| Formula | Symmetry | System | Theory | Remark | Result | expt. |
|---|---|---|---|---|---|---|
| rock-salt YSb | Fm-3m | (001) surface, 18.6 Å film | DFT-r2SCAN | - | DOS near EF (about ±0.2 eV) 0.078 states/eV per atom | - |
| δ-gallium selenide | - | 2D sheet, 3 layers thick | r2SCAN+D3(BJ) | - | directionally averaged hole effective mass (harmonic mean) 4.299 mₑ | - |
| bismuth antimonide (010) | P2₁/m, #11 | t_film = 6.7 Å | DFT-PBE | - | specific surface energy 0.39 J m⁻² | - |
| ZnMgO₂ (112̄0) | P3m1, #156 | t_film = 9.9 Å | revPBE | doubtful: it includes the strain energy of another functional's geometry | specific surface energy 0.99 J m⁻² | - |
| RuPbO₄ (100) | P4̄2₁m, #113 | t_film = 9.5 Å | DFT-PBEsol | - | mean NN distance 1.917 angstrom; z_max − z_min of the slab's atomic positions 9.503 angstrom; separation of the closest pair of atoms 1.741 angstrom | - |
| SiGe | P1, #1 | Geᵢ⁰, 48-site supercell, μ_Ge at the Ge-rich limit | DFT (LDA) | doubtful: it includes the strain energy of another functional's geometry | formation energy E_f 3.08 eV | - |
| AlGaInN₃ | P2₁, #4 | - | PBE+D3 | doubtful: it includes the strain energy of another functional's geometry | formation enthalpy -0.77 eV/atom | - |
| Fe₆ZrSi₆ | P6/mmm, #191 | - | DFT-PBEsol | not the ground state | total magnetic moment per atom 0.55 μB/atom | - |
| TiZrHf₂O₈ | I4̄2m, #121 | Oᵢ⁰, relative to the pure elements, supercell of 24 atoms | DFT-r2SCAN | - | formation energy E_f 1.85 eV | - |
| NiIrSi₂ | - | thin (010)-oriented layer, around 12 Å in thickness, indices relative to the ordered structure's axes | DFT-PBE | - | work function φ 4.68 eV | - |
| Al₂GaIn₂P₅ | Cm, #8 | Si_P (site 3 of 5), 1 in every 15 substituted | LAK | doubtful: it includes the strain energy of another functional's geometry | energy of substitution 2.32 eV | - |
| S | Pm-3m | - | DFT (LDA) | - | average volume per atom 16.1 A^3/atom | S (Fddd): volume = 25.32 Å³/atom (diffraction) |